First-principles data

hexagonal Ga6IrSeTe (space group P-62c, hexagonal) by PBEsol => average volume per atom 19.7 Å^3/atom
Mg3La3RuPd2 (space group P-62m) by PET-OMat-S (machine-learned potential) => average volume per atom 23.7 Å^3/atom
trigonal Au5In2Sn2 (space group P-3m1, trigonal), at 0.5 GPa by PBEsol => average volume per atom 21.2 Å^3/atom
trigonal O9Sr3Ta2Ti (space group P-3m1, trigonal) by MACE-MPA-0 (machine-learned potential) => average volume per atom 13.1 Å^3/atom
GaInAl2N4 (space group C2/m), -1.5% uniaxial strain along [001] by r2SCAN => average volume per atom 9.6 Å^3/atom
H-type La2O7Si2, +1.5% uniaxial strain along [010] by PET-MAD-S 1.6 (machine-learned potential) => average volume per atom 13.3 Å^3/atom; vs experiment: unstrained La2O7Si2 (P-1): volume = 13.17 Å³/atom (diffraction)
rhombohedral Pb5Pt2 (space group R-3m, rhombohedral) by HSE06 => average volume per atom 26.7 Å^3/atom
rhombohedral Al2N5Sc2Y (space group R3m, rhombohedral), -1% biaxial strain in the (0001) plane by PBEsol => average volume per atom 10.5 Å^3/atom
tetragonal MnNbNi2 (space group I4/mmm, tetragonal) by AM05 => average volume per atom 12.2 Å^3/atom
tetragonal In8NiSc2 (space group P4/mmm, tetragonal) by r²SCAN+rVV10 => average volume per atom 21.4 Å^3/atom
monoclinic C34H16 (space group P21/c, monoclinic) by HSE06+D3 => average volume per atom 9.3 Å^3/atom; vs experiment: volume = 9.23 Å³/atom (100 K, diffraction)
monoclinic AlAsIn2P2 (space group Cm, monoclinic) by HSE06 => average volume per atom 24.6 Å^3/atom
monoclinic Ba2La2O5 (space group P21/c, monoclinic), -0.75% biaxial strain in the (001) plane by PBEsol => average volume per atom 17.5 Å^3/atom
trigonal AlSSbSi (space group P3m1, trigonal) by rev-vdW-DF2 => average volume per atom 25.6 Å^3/atom
monoclinic ordered ScSbS1.5Te1.5 (space group P2/m, monoclinic) by rev-vdW-DF2 => average volume per atom 27.0 Å^3/atom
tetragonal BaPbY (space group I4/mmm, tetragonal) by PET-MAD-S 1.6 (machine-learned potential) => average volume per atom 37.7 Å^3/atom
PtS (space group F-43m) by GFN1-xTB (tight binding) => average volume per atom 21.6 Å^3/atom; vs experiment: PtS (P42/mmc): volume = 18.36 Å³/atom (diffraction)
trigonal Co3Mn5Ta3Zn (space group P3m1, trigonal) by SevenNet-l3i5 (machine-learned potential) => average volume per atom 12.8 Å^3/atom
rhombohedral BaCoFeO8P2 (space group R3, rhombohedral) by PBEsol => average volume per atom 11.9 Å^3/atom
chalcopyrite CuBSe2 (space group I-42d), -1.5% biaxial strain in the (001) plane by HSE06 => average volume per atom 16.7 Å^3/atom
LiNbO3-type ZnSnO3 (space group R3c), +0.75% biaxial strain in the (11-20) plane by BEEF-vdW => average volume per atom 12.0 Å^3/atom
orthorhombic ordered Cd0.75Hg0.25Te (space group Amm2, orthorhombic) by mBEEF => average volume per atom 35.2 Å^3/atom
cubic CoLi7 (space group Fm-3m, cubic) by PET-OMat-S (machine-learned potential) (remark: not the ground state) => average volume per atom 16.2 Å^3/atom
GeSe (space group F-43m), at 2 GPa by LDA => average volume per atom 27.8 Å^3/atom; vs experiment: GeSe (Pnma) at ambient pressure: volume = 22.91 Å³/atom (diffraction)
tetragonal CuMo8 (space group I4/mmm, tetragonal), +1.5% uniaxial strain along [110] by HSE06 => average volume per atom 15.2 Å^3/atom
tetragonal Al5CoCu3Ni (space group P4mm, tetragonal) by HSE06 => average volume per atom 12.6 Å^3/atom
tetragonal AlLaMgY (space group P42/mmc, tetragonal) by vdW-DF2 => average volume per atom 28.3 Å^3/atom
monoclinic NiO4V (space group P2/c, monoclinic) by SevenNet-0 (machine-learned potential) => average volume per atom 10.3 Å^3/atom
orthorhombic CoCuMgZn (space group Pmmm, orthorhombic) by r2SCAN (remark: doubtful: a missing or small moment may come from starting with too little spin, or none) => average volume per atom 12.8 Å^3/atom
rhombohedral Cd5Se2Te5Zn2 (space group R3m, rhombohedral), +1.6% uniaxial strain along [0001] by SevenNet-0 (machine-learned potential) => average volume per atom 32.6 Å^3/atom
monoclinic Se4TaZr (space group C2/m, monoclinic) by r²SCAN+rVV10 => average volume per atom 23.8 Å^3/atom
α-Mg2O7V2, -2% uniaxial strain along [010] by LDA => average volume per atom 11.4 Å^3/atom; vs experiment: unstrained Mg2O7V2 (P21/c): volume = 11.74 Å³/atom (diffraction)